DFT results

r²SCAN+SOC gives Zr2SnS5Te in P1 a calculated smallest valence-to-conduction band gap at the same k-point of 0.840 eV.
r²SCAN+SOC predicts that SnInSc4C2 in P-6m2, No. 187 has a formation energy per atom of -0.8 eV/atom.
r²SCAN+rVV10 gives L12 TiCo3 in Pm-3m (remark: doubtful) a magnetic moment of 0.7 μB per atom.
r²SCAN+D3(BJ) gives SiCl2 in Pnma an atomic volume of 28 Å3/atom. As measured, SiCl2 (C2/c) has a volume of 30.35 Å³/atom (293 K, diffraction).
r2SCAN gives CdAu2SiSe2Te2 in Fmm2, No. 42 an atomic volume of 28 Å3/atom.
PBEsol gives Ti2Hf2AsSb in I4mm, No. 107 an electronic density of states near the Fermi level (within about 0.4 eV) of 0.614 states/eV per atom and a highest Gamma-point phonon wavenumber of the calculated cell of 335.1 cm-1.
PBEsol predicts that V8Mo3Nb in P-4m2, No. 115 has an isotropic aggregate VP of 6.481 km s⁻¹, a shear sound speed (polycrystalline) of 3.169 km s⁻¹ and a θD from the mean sound velocity of 438.8 K.
r2SCAN predicts that Hf2ZrCN2 in Imm2, No. 44 has a ρ_calc of 11.19 g/cm3, a nearest-neighbor distance averaged over all atoms of 2.268 Å, a lattice parameter a of 3.243 Å, a cell parameter along the b axis of 4.581 Å, a c-axis lattice parameter of 9.751 Å and a mean distance d_avg of the 6 nearest atoms from the Hf site of 2.285 Å.
PBEsol predicts that CuLaO3 in R-3c, No. 167 ([0001] axis strained by +2.4%, remaining dimensions unchanged) has a calculated energy band gap of 0.0 eV.
PBEsol predicts that AlZnPdBa in R3m, No. 160 has a direction-averaged ρλ of 12.08 10⁻¹⁶ Ω m², a (ρλ)_ab of 9.469 10⁻¹⁶ Ω m², a ρ0 × λ (∥ c) of 26.88 10⁻¹⁶ Ω m², an isotropic Poisson ratio (VRH) of 0.336, an isotropic aggregate VP of 3.713 km s⁻¹ and a shear sound speed (polycrystalline) of 1.845 km s⁻¹.
LAK predicts that InAl3Sb4 in P-43m, No. 215 has a ΔE_mix vs. F-43m InSb and F-43m AlSb of 11.62 meV/atom.
SCAN predicts that B6N5As in Pmm2, No. 25 has an electronic density of states near the Fermi level (within about 0.4 eV) of 0.026 states/eV per atom.
MACE-MPA-0 (machine-learned potential) gives PbSi5 in C2/m, No. 12 an atomic volume of 23 Å3/atom.
SevenNet-l3i5 (machine-learned potential) gives Cd4S2SeTe in I-42m, No. 121 (remark: without LO-TO splitting) an ω_max(Γ) of 246 cm-1.
r2SCAN gives perovskite NiLaO3 in R-3c, No. 167 (remark: doubtful) an atomic volume of 11 Å3/atom. In the lab, NiLaO3 (R-3c) shows a volume of 11.25 Å³/atom (diffraction).
r2SCAN predicts that RhIrBaB2 in I-4m2, No. 119 (remark: doubtful) has a ρ0 × λ (∥ c) of 46.80 10⁻¹⁶ Ω m².
MACE-MPA-0 (machine-learned potential) predicts that Ga6PdCa in P4/mmm, No. 123 has a single-crystal elastic constant C44 of 24.09 GPa, an isotropic Poisson ratio (VRH) of 0.330, an isotropic aggregate VP of 3.821 km s⁻¹, a shear sound speed (polycrystalline) of 1.923 km s⁻¹ and a θD from the mean sound velocity of 237.7 K.
LDA predicts that Zn2SnTl2Te4 in C2/m, No. 12 (remark: without LO-TO splitting) has an ω_max(Γ) of 183 cm-1.
PBEsol gives PtAgCu in P3m1 a formation energy per atom of 0.0 eV/atom.
HSE06 predicts that CuSiP2 in I-42d, No. 122 (remark: without LO-TO splitting) has an ω_max(Γ) of 477 cm-1.
LDA gives BiBaAs in P21/m, No. 11 (constrained to the BaSbAs lattice) (remark: doubtful) an electronic density of states near the Fermi level (within about 0.2 eV) of 0.360 states/eV per atom.
PET-OMat-S (machine-learned potential) gives CoInCu2Se4 in I-42m, No. 121 a G_VRH of 21.31 GPa, a VRH-averaged elastic modulus E of 57.81 GPa, a single-crystal elastic constant C11 of 86.87 GPa, a single-crystal elastic constant C12 of 62.58 GPa, a single-crystal elastic constant C13 of 56.58 GPa and a single-crystal elastic constant C33 of 80.43 GPa.
PBEsol predicts that ZrHfN2O in I4mm, No. 107 (remark: without LO-TO splitting) has an ω_max(Γ) of 778 cm-1.
Stillinger-Weber (force field) predicts that Hg3SSe2 in P3m1, No. 156 ([11-20] axis strained by -2.4%, remaining dimensions unchanged) (remark: without LO-TO splitting) has an ω_max(Γ) of 346 cm-1.
HSE06 predicts that SiPt in Pm-3m, No. 221 has an electronic density of states near the Fermi level (within about 0.4 eV) of 0.292 states/eV per atom.
PBEsol gives ZnCs2Cl2Br2 in I4/mmm, No. 139 (remark: without LO-TO splitting) an ω_max(Γ) of 184 cm-1.
r2SCAN predicts that CdAgPO4 in I-4, No. 82 (remark: without LO-TO splitting) has an ω_max(Γ) of 1007 cm-1.
r²SCAN+D3(BJ)-ATM gives BaTiP2S8 in P-3 (+4.5% biaxial strain in the (0001) plane) a calculated energy band gap of 1.0 eV.
r2SCAN predicts that LaZr2N3 in I4/mmm has an electronic density of states near the Fermi level (within about 0.2 eV) of 0.272 states/eV per atom, a Drude plasma energy ħω_p averaged over directions of 5.326 eV, a ħω_p,ab of 5.538 eV, a ħω_p,c of 4.876 eV, a direction-averaged ρλ of 13.36 10⁻¹⁶ Ω m² and a (ρλ)_ab of 13.06 10⁻¹⁶ Ω m².
LDA gives SrBa in Pm-3m, No. 221 an atomic volume of 51 Å3/atom.
PET-OMat-S (machine-learned potential) predicts that spinel CdIn2O4 in Fd-3m has a lowest q = 0 optical phonon frequency ν_opt (minus sign if imaginary) of 82.10 cm-1.
SevenNet-0 (machine-learned potential) gives MgYScCo2 in I-4m2 a G_VRH of 24.79 GPa, a VRH-averaged elastic modulus E of 68.31 GPa, a single-crystal elastic constant C11 of 111.3 GPa, a single-crystal elastic constant C12 of 86.64 GPa, a single-crystal elastic constant C13 of 73.71 GPa and a single-crystal elastic constant C33 of 153.3 GPa.